Calculated properties

We ran RPBE on Ta2S5 (Pbam, orthorhombic) and found that its calculated lowest direct band-gap energy E_dir is 0.600 eV.
When ordered Sn0.5Si0.5O2 (Cmmm, orthorhombic) (-1.5% equibiaxial strain in (001)) is calculated with HSE06@PBE, the calculated Eg is 3.9 eV.
We ran r²SCAN on LaPd2P2 (I4/mmm) (on the lattice of LaNi2P2) and found that its DOS near EF (about ±0.2 eV) is 0.261 states/eV per atom.
We ran GGA-PBEsol on VNbO4 (P-4m2, tetragonal) (with the lattice vectors of AlNbO4) and found that its net magnetic moment μ is 0.3 Bohr magnetons per atom.
When a two-dimensional crystal of SnGeBi4Te8 (biaxial in-plane strain ε = +1.2%) is calculated with HSE06@PBE, the electron affinity is 4.3 eV.
We ran GFN1-xTB (tight binding) on ZnGa6SiN8 (P-42m) and found that its min. optical phonon freq. at Γ (imag. as negative) is 70.97 1/cm.
When cubic perovskite CsSnBr3 is calculated with LDA, the V/N is 37 Å³/atom.
We ran LDA on HfTe2 (P-3m1) and found that its DOS near EF (about ±0.2 eV) is 0.315 states/eV per atom and its ⟨vF⟩ is 5.567 10⁵ m/s.
When InGa2AlP4 (Amm2, orthorhombic) (-2% equibiaxial strain in (100)) is calculated with GGA-PBEsol, the calculated Eg is 1.1 eV.
We ran GGA-PBEsol on AlB2-type TiB2 (P6/mmm, hexagonal) and found that its V/N is 8 Å³/atom. Measurements on it find a volume of 8.59 Å³/atom (diffraction).
When a two-dimensional crystal of MnBi2Se4 is calculated with SCAN, the electron affinity is 4.5 eV.
When HfSi4C5 (P3m1) is calculated with GFN1-xTB (tight binding) (remark: without LO-TO splitting), the highest phonon wavenumber at q = 0 (without LO–TO splitting) is 852 1/cm.
We ran r2SCAN+rVV10 on HfZrSe2Te2 (Pm) (remark: doubtful: it includes the strain energy of another functional's geometry) and found that its formation energy per atom is -1.3 eV atom⁻¹.
We ran GGA-PBEsol on ZrW2MoN4 (P2/m, monoclinic) (+0.8% strain applied along the [100] axis) and found that its strain energy is 0.811 meV/atom and its applied uniaxial stress (σ > 0 for tension) is 3.316 GPa.
When TiReS3Te (P3m1, trigonal) is calculated with r2SCAN+rVV10, the DOS near EF (about ±0.2 eV) is 0.703 states/eV per atom.
We ran LDA+U on PbMnTiO4 (I4mm, tetragonal) and found that its maximum local spin moment is 3.513 Bohr magnetons.
We ran GGA-PBEsol on MnS (P6_3/mmc, hexagonal) (remark: not the ground state) and found that its V/N is 12 Å³/atom. Experimentally, MnS (F-43m) has a volume of 21.95 Å³/atom (diffraction).
We ran PET-OMat-S (machine-learned potential) on SrZrGa2Pb2 (Amm2) and found that its B0 is 40 GPa.
We ran GGA-PBEsol on α-BiFeO3 (-0.75% equibiaxial strain in (0001)) and found that its strain perpendicular to the (0001) plane is 0.680 %.
When hexagonal BaZrSe3 (P6_3/mmc, hexagonal) (at a pressure of 1 GPa) is calculated with GGA-PBE, the min. optical phonon freq. at Γ (imag. as negative) is -47.71 1/cm.
We ran vdW-DF-cx on FeMo2 (P-3m1) (P-3m1 order with 42% unlike pairs) and found that its DOS near EF (about ±0.4 eV) is 0.892 states/eV per atom, its spin polarization ratio near the Fermi energy is 9.65 %, its maximum local spin moment is 2.156 Bohr magnetons and its relative energy taking the P-3m1 atomic ordering with 67% unlike-species pairs as zero is -23.73 meV/atom.
When GdLiAl3 (I4mm, tetragonal) (with the lattice vectors of GdCuAl3) is calculated with GGA-PBEsol, the net magnetic moment μ is 1.4 Bohr magnetons per atom.
When Sc2SnO5 (Pnma, orthorhombic) is calculated with GGA-PBEsol, the formation energy per atom is -2.7 eV atom⁻¹.
We ran PBE0 on anatase-type SnO2 (I41/amd) and found that its calculated Eg is 4.0 eV. In the lab, SnO2 (P42/mnm) shows a band gap of 3.5 eV (approximate).